Simulation summary

iron(II) chloride (P42/mnm)
functional: PW91
remark: not the ground state
net moment: 1.33 μB/atom
measured: FeCl2 (R-3m): saturation moment per atom 1.467 μB (single crystal, in a saturating field, 4.2 K, saturation magnetisation above the metamagnetic transition)

AgCrP2Se6 (C2), freestanding sheet, 1-layer
functional: PBE
net moment: 0.30 μB/atom